Simulation summary

Calculations on CaPtSi₂ (calcium platinum silicide) (P6₃/mmc) (fixed CaNiSi₂ cell) with HSE06 yield a density of states within about 0.2 eV of the Fermi level of 0.318 states/eV per atom.
With GGA-PBEsol, we obtain for Co3Al2Ge2 (Immm) (on the lattice of Co3Ga2Ge2) a density of states within about 0.2 eV of the Fermi level of 0.502 states/eV per atom.
With MACE-MPA-0+D3(BJ) (machine-learned potential), we obtain for AlNbO₄ (aluminum niobium oxide) (Cmmm) (uniaxially strained by +1.5% along [100]) an energy relative to the unstrained cell of 3.515 meV/atom and a uniaxial stress, positive in tension of 7.087 GPa.
With optB88-vdW, we obtain for Y₂H₂SeS₃ (Pm) (uniaxially strained by +0.75% along [010]) an energy relative to the unstrained cell of 0.275 meV/atom and a uniaxial stress, positive in tension of 0.538 GPa.
Calculations on K3Cu3Sb2 (R-3m) with PET-OMAD-S (machine-learned potential) yield a lowest optical phonon at the zone centre (negative if imaginary) of -47.55 cm⁻¹.
With HSE06, we obtain for La₃YO (lanthanum yttrium oxide) (Pm-3m) a longitudinal speed of sound in a polycrystal of 3.815 km/s, a transverse speed of sound in a polycrystal of 2.120 km/s and an elastic Debye temperature of 231.3 K.
With LDA, we obtain for Hg₂ZnSe₂Te (I-4m2) an elastic constant C44 of 22.81 GPa, a Poisson's ratio (Hill average) of 0.363, a longitudinal speed of sound in a polycrystal of 3.244 km/s, a transverse speed of sound in a polycrystal of 1.503 km/s and an elastic Debye temperature of 167.4 K.
In experiments on unstrained SiC (3-layer polytype, F-43m), the highest zone-centre phonon is 795 cm⁻¹ (Raman). Calculations on SiC (P3m1) (+3% (11-20) biaxial strain, out-of-plane dimension fixed) with Tersoff (force field) (remark: without LO-TO splitting) yield a top optical phonon of 952 cm-1.